DFT results

AgCuAl2 (space group P3m1) by PBEsol (remark: doubtful) -> Drude plasma energy (along c) 6.590 eV
AlVTe4, atomically thin sheet by PBEsol -> lattice constant a 3.312 Å, lattice constant b 6.966 Å, mean distance to the nearest neighbour 2.712 Å, height between the outermost atoms 3.511 Å
SnGeSi2O8 (space group Pm), at 5 GPa by GW (G0W0 from PBE) -> calculated band gap 4.37 eV
Na2TiWO6 (space group R3) by PET-OMAD-S (machine-learned potential) -> bulk modulus 117 GPa
Pt2Zn3 (space group P63/mmc) by PBEsol (remark: without LO-TO splitting) -> top optical phonon 199 cm-1
K2MgHfO4 (space group C2/m) by PBE -> hole mass (harmonic mean over directions) 2.063 m_e
Mg2ZnCdO4 (space group P-4m2), +2% uniaxial strain along [110] by HSE06@PBE -> calculated band gap 2.94 eV
CoCl2 (cobaltous chloride), atomically thin sheet, +1% uniaxial strain in its plane, at right angles to a shortest lattice vector by PBE -> lowest optical phonon at the zone centre (negative if imaginary) 148.0 cm⁻¹
CoPt3GeSi3 (space group Pm), -1.5% uniaxial strain along [100] by PET-OMat-S (machine-learned potential) -> energy relative to the unstrained cell 1.622 meV/atom, uniaxial stress, positive in tension -2.486 GPa
HfZr2TiO8 (space group I-42m), +1% uniaxial strain along [110] by r²SCAN -> hole mass (harmonic mean over directions) 1.706 m_e, energy relative to the unstrained cell -0.124 meV/atom, uniaxial stress, positive in tension -0.273 GPa
PbSi4C3Ge2 (space group P3m1) by rSCAN -> density of states within about 0.2 eV of the Fermi level 0.135 states/eV per atom
omega-phase hafnium metal by rSCAN -> calculated band gap 0.00 eV; vs experiment: Hf (hcp, P63/mmc): band gap = 0 eV (a metal, no gap)
Sr2ZrHfO6 (space group Amm2) by PBEsol -> lattice constant a 8.222 Å, lattice constant b 5.810 Å, lattice constant c 5.848 Å, density 6.431 g/cm³, mean distance to the nearest neighbour 2.158 Å, shortest distance from Zr to another atom 2.027 Å
Ca3PbF8 (space group Cmmm) by PBE -> mean electron mass 1.25 m_e
LuScAl2O6 (space group Fm-3m) by PBEsol -> hole mass (harmonic mean over directions) 0.664 m_e, shear modulus (Hill average) 144.7 GPa, Young's modulus (Hill average) 356.1 GPa, elastic constant C11 424.5 GPa, elastic constant C12 118.4 GPa
PtCu2Al3 (space group Fmm2) by PBEsol -> energy of formation -0.33 eV/atom
RuAgO3 (space group Fd-3m), +0.5% uniaxial strain along [111] by PET-OMAD-S (machine-learned potential) -> energy relative to the unstrained cell 0.179 meV/atom, uniaxial stress, positive in tension 0.954 GPa
M'-YTaO4 (space group P2/c), started as P2/c by MACE-MPA-0 (machine-learned potential) -> energy of formation -3.43 eV/atom; vs experiment: formation enthalpy = -2067 kJ/mol (M' monoclinic, powder, 298 K, oxide melt solution calorimetry with literature oxide enthalpies)
Ge3N4 (space group P31c) by r²SCAN -> mean electron mass 0.26 m_e
Sc2InAl2N5 (space group R-3m), -1.2% biaxial strain in the (11-20) plane by PBE -> hole mass (harmonic mean over directions) 0.614 m_e, energy relative to the unstrained cell 4.686 meV/atom, mean in-plane stress, positive in tension -5.805 GPa
Bi2S3 (bismuth sulphide), atomically thin sheet by HSE06@PBE -> calculated smallest direct gap 2.016 eV
Mg2Zn2S3Se (space group P3m1), +2.4% biaxial strain in the (10-10) plane by GW (G0W0 from PBE) -> calculated band gap 3.14 eV
YSbO4 (space group I41/amd) by MACE-MPA-0 (machine-learned potential) (remark: without LO-TO splitting) -> top optical phonon 768 cm-1
ZrGeO4 (zirconium orthogermanate) (space group I41/a), +2.25% uniaxial strain along [001] by PBEsol -> lattice constant a 4.844 Å, lattice constant c 10.77 Å, density 5.988 g/cm³, mean distance to the nearest neighbour 1.839 Å, shortest distance from O to its first shell of neighbours 1.781 Å, longest distance from O to its first shell of neighbours 1.781 Å; vs experiment: unstrained ZrGeO4 (scheelite type, I41/a): a = 4.87, c = 10.57 Å
Ba2VCrO5 (space group Cc) by PBE+U -> volume 15.4 Å³/atom
4H-zinc monosulfide by PBE -> volume 20.3 Å³/atom; vs experiment: volume = 19.81 Å³/atom (4-layer polytype, diffraction)
InGe2TaO6 (space group P4/mmm) by PBEsol -> density 6.786 g/cm³, mean distance to the nearest neighbour 2.113 Å, lattice constant a 4.018 Å, lattice constant c 8.138 Å, mean distance from the In site to its 6 nearest neighbours 2.044 Å
HfVSe4 (space group Cmmm), +3% uniaxial strain along [100] by PET-OMat-S (machine-learned potential) -> energy relative to the unstrained cell 7.251 meV/atom, uniaxial stress, positive in tension 3.222 GPa
GeBi2Sb2Te7 (space group P-3m1), -1% biaxial strain in the (0001) plane by rev-vdW-DF2 -> lattice constant a 4.304 Å, lattice constant c 24.05 Å, density 7.005 g/cm³, mean distance to the nearest neighbour 3.044 Å, shortest distance from Te to its first shell of neighbours 2.996 Å, longest distance from Te to its first shell of neighbours 3.260 Å
Ba2ZrSnO6 (space group P4/mmm) by PBE -> lattice constant a 4.213 Å, lattice constant c 8.356 Å, density 6.500 g/cm³, mean distance to the nearest neighbour 2.264 Å, shortest distance from Sn to its first shell of neighbours 2.071 Å, longest distance from Sn to its first shell of neighbours 2.107 Å
TmCrB4 (space group Pbam) by PBE -> lattice constant a 5.896 Å, lattice constant b 11.39 Å, lattice constant c 3.406 Å
InGaAl2N4 (space group P-42m) by SevenNet-l3i5+D3(BJ) (machine-learned potential) -> elastic constant C44 126.2 GPa